Computed values

As measured, ZrSi (Cmcm) has a = 3.764, b = 9.917, c = 3.748 Å (diffraction, on the paper's own axes). Calculations on β-ZrSi in Cmcm with PBEsol yield a length of lattice vector a of 3.727 Å, a cell parameter along the b axis of 9.879 Å and a c of 3.744 Å.

Calculations on a nanosheet of MnCdBr4 with PBE yield a net magnetic moment μ of 0.8 μB/atom.

With r²SCAN, we obtain for Sn substituting for In in Sr2Pd2In in P-1 (1 in 6) a length of lattice vector a of 6.042 Å, a cell parameter along the b axis of 6.042 Å, a c of 8.359 Å, an average distance from the dopant site to its 4 nearest neighbors of 2.753 Å and a volume change per atom of -0.050 %.

With PET-OMat-S (machine-learned potential), we obtain for Fe12SnPbBi2 in P-6m2 an average volume per atom of 15 Å³ per atom.

With PBEsol, we obtain for monoclinic HfSi2N4 in Pm (remark: doubtful) a length of lattice vector a of 7.819 Å.

With PW91, we obtain for the trigonal In3Ni2 (0001) surface in P-3m1 (film 5.3 angstroms in thickness) (remark: doubtful: it includes the strain energy of another functional's geometry) a γ_surf of 0.9 J m-2.

With PBE, we obtain for a neutral Te vacancy defect (Vac_Te) (next to 3 Cd and 1 Zn) in rhombohedral ZnCdTe2 in R3m (28-atom host supercell, chemical potentials taken from the elemental phases) an E_f of 2.0 eV.

With r²SCAN, we obtain for cubic Bi3Na in Pm-3m a mean density of states in a window of roughly ±0.4 eV centred on E_F of 0.522 states/eV per atom.

With PW91, we obtain for monoclinic Tl3AsSe2S in Cm (remark: doubtful: it includes the strain energy of another functional's geometry) an E_form of -0.3 eV atom⁻¹.

With PET-OMat-S (machine-learned potential), we obtain for MoSi3C4 in P3m1 a C44 of 82.31 GPa, a polycrystalline Poisson's ratio ν (Hill average) of 0.266, a polycrystalline longitudinal sound velocity of 9.114 km s⁻¹, an isotropic aggregate V_S of 5.142 km s⁻¹ and a Debye temperature from elastic constants of 764.5 K.

With r²SCAN, we obtain for Si substituting for P in AlB3P2Sb2 in Cmm2 (1 in 8) a substitutional energy of 0.7 eV.

With PBE+D3, we obtain for Ag substituting for Cd in alpha-CdSO4 in Pmn21 (1 in 4) (remark: doubtful) a total spin moment per cell of 0.333 μB and a largest on-site spin moment of 0.164 μB.

With PBE, we obtain for a neutral As antisite on the Ga site (As_Ga) in cubic Ga4As3N in P-43m (32 atoms per supercell) (remark: doubtful) a mean density of states in a window of roughly ±0.4 eV centred on E_F of 0.070 states/eV per atom.

Calculations on the (0001) surface of InCu3O2 in R-3m (13.1 Å film) with PBEsol yield an E_vac − E_VBM of 4.3 eV.

With PBEsol, we obtain for the rhombohedral AlInCaO4 (11-20) surface in R3m (film 6.8 angstroms in thickness) an electron affinity χ of 3.1 eV.

Calculations on the tetragonal Ni2BaAs2 (100) surface (film 8.3 angstroms in thickness) with PBE yield a mean density of states in a window of roughly ±0.2 eV centred on E_F of 0.865 states/eV per atom.

In the lab, bulk NbB2 (P6/mmm) shows a band gap of 0 eV (a metal, no gap). Calculations on the hexagonal NbB2 (11-20) surface (film 6.2 angstroms in thickness) with PBEsol yield a calculated E_gap of 0.0 eV.

With PBE, we obtain for a nanosheet of Janus PtSSe in P3m1 (2-layer slab) (remark: doubtful) an E_vac − E_VBM of 4.6 eV.

Calculations on the C40 TaGe2 (0001) surface (film 6.7 angstroms in thickness) with PBE yield a mean density of states in a window of roughly ±0.2 eV centred on E_F of 0.938 states/eV per atom.

With rSCAN, we obtain for a neutral Co vacancy defect (Vac_Co) in O3-CoNaO2 in R-3m (28 atoms per supercell) (remark: doubtful: the moment doesn't fit the electron count, so bands are partly filled on this k-mesh) a calculated gap between the highest occupied and lowest unoccupied levels of 0.000 eV.

Calculations on trigonal ZnSiN2 in P3m1 with r2SCAN+D3(BJ) yield a calculated E_gap of 1.3 eV.

As measured, bulk Lu2O3 (Ia-3) has a band gap of 5.5 eV (optical edge). With HSE06@PBE, we obtain for the (0001) surface of A-type Lu2O3 in P-3m1 (11.4 Å film) a calculated min. direct gap of 5.682 eV.

With MACE-MPA-0 (machine-learned potential), we obtain for a neutral Te vacancy (site 8 of 8) in NbW3Te8 in Pm (24-atom cell, from the pure elements) (remark: doubtful: it includes the strain energy of another functional's geometry) an E_f of 1.7 eV.

With HSE06@PBE, we obtain for a substitutional Sb impurity at the S site (Sb_S) (3-fold site) in a sheet of Bi2S3 (sublattice concentration 1/18) a calculated max. energy gap near E_F of 1.093 eV, a calculated gap between the highest occupied and lowest unoccupied levels of 1.093 eV, a total spin moment per cell of 1 μB and a largest on-site spin moment of 0.244 μB.